DFT results

We ran r2SCAN on InPdMg2 [P4/mmm] (remark: doubtful: the cell and its end members may not have kept one structure) and found that its energy of mixing from Pd3In and Mg3In in the Pm-3m structure is -176.7 meV/atom. When In6Y2La [P6/mmm] is calculated with PBEsol, the formation energy is -0.50 eV/atom. We ran HSE06 on the (010) facet of Sn2ZnNiPt2La3 [Amm2] (film thickness 6.5 Å) and found that its calculated band gap is 0.00 eV. Measurements on bulk ZnTe (F-43m) find a band gap of 2.26 eV. When the (11-20) surface of ZnTe [P6422] (7.1 Å film) is calculated with HISS, the calculated smallest direct gap is 1.550 eV. When the F(O) defect (site 3 of 6) in CuI2O6 [P21] (1-in-24 replacement) is calculated with r2SCAN+rVV10, the net spin moment of the cell is 3 μB and the largest spin moment on one atom is 0.621 μB. When the Vac(Fe) (q = 0) defect in AuFe4V [F-43m] (24-atom cell, μi = μi(pure element)) is calculated with PBEsol (remark: doubtful), the formation energy is 1.70 eV. We ran PBEsol on the (10-10) surface of CaVGe3 [P63/mmc] (15.9 Å film) and found that its surface energy is 1.03 J/m2. When MoTa2ZrSiGe [C2] is calculated with BLYP, the density of states within about 0.4 eV of the Fermi level is 0.716 states/eV per atom. When Ga2S2Se [I41md] is calculated with PET-OMat-S (machine-learned potential), the volume is 25.9 Å³/atom. When the (110) facet of Cu4Pd5 [I4/mmm] (film thickness 22.7 Å) is calculated with vdW-DF3-opt2, the work function is 5.32 eV. We ran vdW-DF-cx on the Pd(Se) (q = 0) defect (site 1 of 3) in Nb2PdSe6 [C2/m] (supercell of 45 atoms) and found that its density of states within about 0.4 eV of the Fermi level is 0.265 states/eV per atom. We ran r2SCAN on Ir substituting for W in HfWSi [Pnma] (1 in 8) and found that its lattice constant a is 6.887 Å, its lattice constant b is 3.532 Å, its lattice constant c is 8.088 Å, its mean distance from the doped site to its 6 nearest neighbours is 2.649 Å and its change in volume per atom is -0.253 %.